Calculated properties

When sinoite (Si2N2O) (under 3 GPa) is calculated with AM05, the V/N is 11.5 Å3/atom. As measured, Si2N2O (Cmc21) at ambient pressure has a volume of 11.70 Å³/atom (diffraction).
We ran PBEsol on the Ag-Al compound AgAl (P63/mmc) and found that its V/N is 16.3 Å3/atom. Measurements on AgAl (R-3m) find a volume of 17.18 Å³/atom (diffraction).